Q: What does MACE-MPA-0 (machine-learned potential) give for PbRu$_2$ZrO$_6$ (space group P4/mmm)?
A: The volume is 12.3 Å³/atom.

Q: What does PET-OMat-S (machine-learned potential) give for PbHgS$_2$ (space group R3m)?
A: The volume is 31.4 Å³/atom.

Q: What does DFT (PBEsol) give for Mn$_4$Co$_4$CN (space group P4/mmm) (at 1.5 GPa)?
A: The volume is 10.2 Å³/atom.

Task: estimate the r²SCAN+rVV10 result for SnMgSTe (space group R3m).
Answer: volume 25.5 Å³/atom

Q: What does WC give for Al3PAs2 (space group Cm)?
A: The volume is 22.1 Å³/atom.

Task: estimate the DFT-LDA result for GaAl$_3$PAs$_3$ (space group Pm).
Answer: volume 21.8 Å³/atom

Task: estimate the PET-OMat-S (machine-learned potential) result for Mn3NiN (space group Pm-3m).
Answer: volume 11.3 Å³/atom

Q: What does DFT (PBE) give for GaBAsSb (space group R3m)?
A: The volume is 20.9 Å³/atom.

Q: What does LAK give for La$_2$AgGaSb$_4$ (space group P-4m2)?
A: The volume is 29.1 Å³/atom.

Q: What does DFT (PBEsol) give for Pb$_3$Ge$_5$ (space group P3m1)?
A: The volume is 29.2 Å³/atom.

Task: estimate the SevenNet-l3i5+D3(BJ) (machine-learned potential) result for Li$_2$SnN$_2$ (space group P-3m1).
Answer: volume 10.0 Å³/atom

Task: estimate the AM05 result for YNi5 (space group P6/mmm).
Answer: volume 13.0 Å³/atom
Experimentally, it has a volume of 13.65 Å³/atom (diffraction).

Task: estimate the DFT (PBE) result for MnFe$_2$Co (space group Pmmm) (-0.75% uniaxial strain along [100]).
Answer: volume 11.4 Å³/atom

Task: estimate the revPBE result for SiWO5 (space group I4mm) (at 3 GPa).
Answer: volume 14.9 Å³/atom

Task: estimate the DFT (PBE) result for rock-salt ScSb (space group Fm-3m).
Answer: volume 25.4 Å³/atom
Experiment gives it a volume of 25.05 Å³/atom (diffraction).

Task: estimate the MACE-MPA-0 (machine-learned potential) result for SrRuSe$_3$ (space group Imma).
Answer: volume 23.0 Å³/atom

Task: estimate the DFT (PBE) result for Ba2AlTaO6 (space group Fm-3m).
Answer: volume 13.1 Å³/atom

Q: What does EAM (force field) give for FeCo$_7$ (space group Cmm2) (-1% uniaxial strain along [010])?
A: The volume is 11.1 Å³/atom.

Task: estimate the PET-OMAD-S (machine-learned potential) result for Ag$_3$Cu$_3$Sn$_2$ (space group Pm) (+2% uniaxial strain along [100]).
Answer: volume 16.1 Å³/atom

Q: What does rSCAN give for In2PAs (space group P-4m2)?
A: The volume is 27.1 Å³/atom.

Task: estimate the PET-OMat-S (machine-learned potential) result for YCo$_3$B$_2$ (space group P6/mmm).
Answer: volume 10.9 Å³/atom
As measured, YCo3B2 (P6/mmm) has a volume of 11.01 Å³/atom (diffraction).

Q: What does CHGNet 0.3.0 (machine-learned potential) give for HfWTi$_2$O$_8$ (space group P-4m2)?
A: The volume is 12.9 Å³/atom.

Q: What does DFT (PBE) give for wurtzite HgTe?
A: The volume is 36.9 Å³/atom.
Experimentally, HgTe (F-43m) has a volume of 33.50 Å³/atom (diffraction).

Q: What does PET-OMAD-S (machine-learned potential) give for PtCuSn$_2$ (space group P-3m1) (+0.8% biaxial strain in the (0001) plane)?
A: The volume is 19.4 Å³/atom.

Q: What does GFN1-xTB (tight binding) give for PbSi$_4$C$_3$Ge$_2$ (space group R3m)?
A: The volume is 16.1 Å³/atom.

Task: estimate the DFT (PBEsol) result for Au$_2$SnSe$_3$ (space group Imm2).
Answer: volume 26.6 Å³/atom

Task: estimate the PET-MAD-S 1.6 (machine-learned potential) result for InGaAl₂Sb₄ (space group Cm, #8).
Answer: volume 30.6 Å³/atom

Task: estimate the DFT (PBE) result for rocksalt HfN.
Answer: volume 11.6 Å³/atom
Experimentally, HfN (Fm-3m) has a volume of 11.53 Å³/atom (diffraction).

Q: What does SevenNet-0+D3(BJ) (machine-learned potential) give for WO$_3$ (space group Cmcm)?
A: The volume is 16.2 Å³/atom.
Experiment gives WO3 (P21/c) a volume of 13.22 Å³/atom (diffraction).

Q: What does MACE-MPA-0+D3(BJ) (machine-learned potential) give for TiSiN$_2$O (space group Cc) (+2.4% biaxial strain in the (001) plane) (remark: doubtful: it relaxed to a cell whose proportions differ from the given one's by over 8%)?
A: The volume is 13.9 Å³/atom.

Q: What does GFN1-xTB (tight binding) give for AuCu$_5$I$_6$ (space group P3m1)?
A: The volume is 30.6 Å³/atom.

Q: What does PBE+D3(BJ) give for ordered WS$_{1.5}$Te$_{0.5}$ (space group Imm2) (+2.4% biaxial strain in the (010) plane)?
A: The volume is 20.1 Å³/atom.